DFT results

r2SCAN meta-GGA gives Hf₃SnS₈ (P2, #3) a mean atomic volume of 22.1 Å3/atom. r2SCAN meta-GGA gives Sc2GaN3 (Immm) a mean atomic volume of 10.9 Å3/atom. CHGNet 0.3.0 (machine-learned potential) gives NiCuSb₂ (P3̄m1, #164) (under biaxial strain of +1% in the (112̄0) plane) a mean atomic volume of 18.6 Å3/atom. Experiment gives unstrained NiCuSb2 (P-3m1) a volume of 18.26 Å³/atom (diffraction). rev-vdW-DF2 predicts that Pd₃Cd (Pm3̄m, #221) has a mean atomic volume of 16.1 Å3/atom. r2SCAN meta-GGA gives BaSrZnSi (R3m, #160) a mean atomic volume of 34.8 Å3/atom. r²SCAN+rVV10 gives CsRb₂InBr₂Cl₂ (P2/m, #10) a mean atomic volume of 38.5 Å3/atom. r²SCAN+SOC predicts that BaPt₄Al (F4̄3m, #216) has a mean atomic volume of 19.2 Å3/atom. PET-OMAD-S (machine-learned potential) predicts that In₃P₂Sb (P3m1, #156) has a mean atomic volume of 28.2 Å3/atom. DFT-LDA gives Ca6HfS8 (Fm-3m) a mean atomic volume of 22.5 Å3/atom. PET-OMat-S (machine-learned potential) predicts that InGa3As3Sb (Pm) has a mean atomic volume of 26.9 Å3/atom. r2SCAN meta-GGA predicts that Sc₆Se₃Te₂O (C2/m, #12) has a mean atomic volume of 20.7 Å3/atom. MS-PBEl predicts that CaAuMgSi₂ (I4̄m2, #119) has a mean atomic volume of 19.5 Å3/atom. PBEsol+U gives Mg₁₀GdY (C2/m, #12) a mean atomic volume of 24.1 Å3/atom. HSE06 hybrid DFT predicts that VW₂MoSi₈ (Pmmm, #47) has a mean atomic volume of 13.1 Å3/atom. r2SCAN meta-GGA gives Cd₂SiTe₄ (I4̄2m, #121) a mean atomic volume of 34.9 Å3/atom. PET-OMat-S+D3(BJ) (machine-learned potential) predicts that CuHg₂AlS₄ (I4̄2m, #121) has a mean atomic volume of 21.6 Å3/atom. mBEEF gives LiNbOsSi (F4̄3m, #216) a mean atomic volume of 13.4 Å3/atom. CAM-B3LYP gives BaCa₂MgSi₂O₈ (P3̄, #147) a mean atomic volume of 12.4 Å3/atom. Experimentally, it has a volume of 12.38 Å³/atom (diffraction). vdW-DF-cx predicts that tetragonal HfO₂ has a mean atomic volume of 11.0 Å3/atom. In the lab, HfO2 (P21/c) shows a volume of 11.53 Å³/atom (diffraction). HSE06 hybrid DFT gives VPd₃ (R3̄m, #166) (remark: doubtful) a mean atomic volume of 14.9 Å3/atom. When VPd3 (I4/mmm) is measured, the volume is 14.34 Å³/atom (diffraction). SCAN gives Pt (Fm3̄m, #225) a mean atomic volume of 14.8 Å3/atom. As measured, it has a volume of 15.09 Å³/atom (diffraction). DFT (PBEsol) predicts that Sr₃CaS₂O₂ (P4/mmm, #123) has a mean atomic volume of 21.6 Å3/atom. PET-OMat-S (machine-learned potential) predicts that ZnGa₇ (Fm3̄m, #225) has a mean atomic volume of 18.4 Å3/atom. PET-OMat-S (machine-learned potential) predicts that Sc₃Co₂Ga (P4/mmm, #123) (uniaxial [001] strain of -2.4%) has a mean atomic volume of 16.4 Å3/atom. r2SCAN meta-GGA gives famatinite InGa₃As₄ (under 1.5 GPa pressure) a mean atomic volume of 23.6 Å3/atom. PBEsol+D3(BJ) predicts that RbN₃ (R3̄m, #166) has a mean atomic volume of 22.0 Å3/atom. r²SCAN+rVV10 predicts that PdNiGe (P4/nmm, #129) (uniaxial [001] strain of +0.5%) has a mean atomic volume of 13.4 Å3/atom. DFT (PBEsol) gives TiCu₂Ga (P4/mmm, #123) a mean atomic volume of 13.4 Å3/atom. r2SCAN meta-GGA gives SrCu₂Cd (R3̄m, #166) a mean atomic volume of 22.7 Å3/atom. DFT (PBEsol) predicts that Pb₄MgSe₅ (R3̄m, #166) has a mean atomic volume of 26.8 Å3/atom. DFT (PBEsol) predicts that Ni₂PtAu₉ (C2/m, #12) has a mean atomic volume of 15.8 Å3/atom. AM05 gives In₅PSb₄ (I4̄, #82) a mean atomic volume of 32.8 Å3/atom.